Calculated properties

compound	space group	case	theory	result	measured
Ga$_{2}$Al$_{2}$SiO$_{8}$	C2/m, no. 12	Vac$_\text{O}^{0}$ center (next to 1 Ga and 2 Si), periodic cell with 26 atoms	PBE+D3	calculated largest energy gap near the Fermi level 2.711 eV; calculated gap between the highest occupied and lowest unoccupied levels 2.711 eV	-
Sc$_{5}$In$_{2}$N$_{7}$	C2/m, no. 12	Vac$_\text{Sc}^{0}$ center (site 2 of 3), periodic cell with 42 atoms	PBE0	calculated largest energy gap near the Fermi level 2.005 eV; calculated gap between the highest occupied and lowest unoccupied levels 0.000 eV; maximum spin magnetic moment on a single atom 0.266 μB	-
silver oxide (Ag$_{2}$O)	Cmme, no. 67	Mg$_\text{Ag}$ center (site 1 of 2), +1.6% (110) epitaxial strain, dopant fraction 1/16	mBJ	calculated largest energy gap near the Fermi level 0.538 eV; calculated gap between the highest occupied and lowest unoccupied levels 0.000 eV	undoped Ag2O (Pn-3m): band gap = 1.2 eV (300 K)
Al2B3N5	Cm	C substituting for N (site 3 of 5), 20% C	rev-vdW-DF2	calculated largest energy gap near the Fermi level 1.376 eV; calculated gap between the highest occupied and lowest unoccupied levels 0.000 eV	-
Ba4Ta2O9	P63/m	Nb substituting for Ta, 1 in 4	HSEsol	calculated largest energy gap near the Fermi level 5.446 eV; calculated gap between the highest occupied and lowest unoccupied levels 5.446 eV	-
Sc$_{2}$InAl$_{3}$N$_{6}$	Cm, no. 8	-	HSE06 hybrid DFT	calculated largest energy gap near the Fermi level 2.999 eV; calculated gap between the highest occupied and lowest unoccupied levels 2.999 eV	-
MoW3S8	Imm2	neutral S vacancy (site 1 of 4), 24-atom cell	HSE06@PBE	calculated largest energy gap near the Fermi level 0.977 eV; calculated gap between the highest occupied and lowest unoccupied levels 0.977 eV	Mo0.25W0.75S2 (alloy, P63/mmc): band gap = 2.27 eV (1 layer, 300 K, scanning tunnelling spectroscopy)
CdSnPSb	R3m, no. 160	-	r2SCAN meta-GGA	calculated largest energy gap near the Fermi level 0.284 eV; calculated gap between the highest occupied and lowest unoccupied levels 0.284 eV	-
Zr2GeSiO8	P-4m2	-	HSE06@PBE	calculated largest energy gap near the Fermi level 6.356 eV; calculated gap between the highest occupied and lowest unoccupied levels 6.356 eV	-
CsRbSnCl6	F-43m	neutral Rb vacancy, 36-atom cell	DFT-LDA	calculated largest energy gap near the Fermi level 1.867 eV; calculated gap between the highest occupied and lowest unoccupied levels 0.000 eV	-
NaCuSe	P4/nmm, no. 129	Vac$_\text{Se}^{0}$ center, periodic cell with 24 atoms	HSE06 hybrid DFT	calculated largest energy gap near the Fermi level 1.571 eV; calculated gap between the highest occupied and lowest unoccupied levels 1.571 eV	-
AlCl3	C2/m, no. 12	biaxially strained by -1.5% in the (001) plane	DFT-LDA	calculated largest energy gap near the Fermi level 4.824 eV; calculated gap between the highest occupied and lowest unoccupied levels 4.824 eV	-